Simulation summary

Calculations on Pb2BiNbO6 (lead bismuth niobium oxide) in C2/m with DFT-LDA (remark: doubtful: it includes the strain energy of another functional's geometry) yield an enthalpy of formation of -1.95 eV atom⁻¹.
Calculations on the Ru-Ni compound Ru8Ni in I4/mmm with WC (remark: doubtful: it includes the strain energy of another functional's geometry) yield an enthalpy of formation of 0.11 eV atom⁻¹.
Calculations on Pt3S2Se2Te2 in P3m1 with DFT-LDA (remark: doubtful: it includes the strain energy of another functional's geometry) yield an enthalpy of formation of -0.36 eV atom⁻¹.
With DFT (PBEsol), we obtain for FeVSb2O8F2 in P-1 an enthalpy of formation of -1.61 eV atom⁻¹.
Calculations on TiSnTaSe6 in P3m1 with PET-OMat-S (machine-learned potential) (remark: doubtful: it includes the strain energy of another functional's geometry) yield an enthalpy of formation of -0.70 eV atom⁻¹.
With HSE06 hybrid DFT, we obtain for the Rh-Co-Ir-Al compound RhCo2Ir2Al5 in P4/mmm (remark: doubtful) an enthalpy of formation of -0.97 eV atom⁻¹.
With MS-B86bl, we obtain for the Nb-Ir compound Nb5Ir in Cmmm an enthalpy of formation of -0.28 eV atom⁻¹.
Calculations on Nb2PdSe4 (niobium palladium selenide) in C2/m with HSE06 hybrid DFT yield an enthalpy of formation of -0.85 eV atom⁻¹.
Calculations on the Fe-Co-Mn compound FeCoMn in Pnma with r2SCAN meta-GGA yield an enthalpy of formation of 0.46 eV atom⁻¹.
Calculations on ScFe2CoC (scandium iron cobalt carbide) in P4/mmm with DFT (PBEsol) yield an enthalpy of formation of -0.30 eV atom⁻¹.
Calculations on CuHgAlSe3 in Cm with SevenNet-l3i5 (machine-learned potential) yield an enthalpy of formation of -0.48 eV atom⁻¹.
With PET-OMat-S (machine-learned potential), we obtain for Ag5CoSn2 in R3m an enthalpy of formation of 0.11 eV atom⁻¹.
Calculations on Mg4La4BiP3O2 in Amm2 with optB86b-vdW (remark: doubtful: it includes the strain energy of another functional's geometry) yield an enthalpy of formation of -1.53 eV atom⁻¹.
With PET-OMat-S (machine-learned potential), we obtain for TiRu in Imma an enthalpy of formation of -0.53 eV atom⁻¹. In the lab, TiRu (Pm-3m) shows a formation enthalpy of -154 kJ/mol, or -0.798 eV per atom (by calorimetry).
Calculations on Mg3Cu3Sb4 (magnesium copper antimonide) in P-43m with r²SCAN+D3(BJ) (remark: doubtful: it includes the strain energy of another functional's geometry) yield an enthalpy of formation of -0.03 eV atom⁻¹.
Calculations on La3Co2Sn7 in Cmmm with r2SCAN meta-GGA (remark: doubtful: it includes the strain energy of another functional's geometry) yield an enthalpy of formation of -0.56 eV atom⁻¹.
Calculations on MnCo2Pb in Fm-3m with DFT-LDA (remark: doubtful: it includes the strain energy of another functional's geometry) yield an enthalpy of formation of 0.34 eV atom⁻¹.
With r2SCAN meta-GGA, we obtain for In4NAsSb2 in P3m1 an enthalpy of formation of 0.02 eV atom⁻¹.
Calculations on SnGe2SSe2 in P3m1 with HSE06 hybrid DFT (remark: doubtful: it includes the strain energy of another functional's geometry) yield an enthalpy of formation of -0.21 eV atom⁻¹.
Calculations on AgBiS2 in R-3m with DFT (PBEsol) yield an enthalpy of formation of -0.26 eV atom⁻¹. In experiments on AgBiS2 (phase not stated), the formation enthalpy is -118.6 kJ/mol (298 K, EMF).
Calculations on the Rh-Co-Ni-Al compound Rh2CoNiAl4 in P4/mmm with RPA@r²SCAN yield an enthalpy of formation of -0.81 eV atom⁻¹.
Calculations on Cs2BaO2 (cesium barium oxide) in P-1 with optB88-vdW (remark: doubtful: it includes the strain energy of another functional's geometry) yield an enthalpy of formation of -1.98 eV atom⁻¹.
With DFT (PBEsol), we obtain for B2 LaSb an enthalpy of formation of -1.02 eV atom⁻¹. In experiments on LaSb (NaCl type, Fm-3m), the formation enthalpy is -70.8 kcal/mol.
Calculations on Ni2SnSb (nickel tin antimonide) in P-6m2 with DFT (PBEsol) yield an enthalpy of formation of -0.34 eV atom⁻¹.
Calculations on the Pd-Ni-In compound Pd2NiIn in P4/mmm with DFT-LDA yield an enthalpy of formation of -0.31 eV atom⁻¹.
With vdW-DF-cx, we obtain for Ru2Mo2Si3Ge in P4mm (remark: doubtful: it includes the strain energy of another functional's geometry) an enthalpy of formation of -0.28 eV atom⁻¹.
With optPBE-vdW, we obtain for Y6OsO12 (yttrium osmium oxide) in R-3 an enthalpy of formation of -3.32 eV atom⁻¹.
With DFT (PBEsol), we obtain for BaCu2GeS4 in I-42m an enthalpy of formation of -0.80 eV atom⁻¹.
Calculations on Hg2GeSiAs4 in Fmm2 with HSE06 hybrid DFT (remark: doubtful: it includes the strain energy of another functional's geometry) yield an enthalpy of formation of 0.02 eV atom⁻¹.
With r2SCAN meta-GGA, we obtain for FeCo2Se4 (iron cobalt selenide) in C2/m an enthalpy of formation of -0.30 eV atom⁻¹.
Calculations on Hf3V3GeSi2 in P-62m with PET-OMat-S (machine-learned potential) yield an enthalpy of formation of -0.59 eV atom⁻¹.
With HSE06+D3(BJ), we obtain for NbW3Se8 (niobium tungsten selenide) in Pmm2 (remark: doubtful: it includes the strain energy of another functional's geometry) an enthalpy of formation of -0.69 eV atom⁻¹.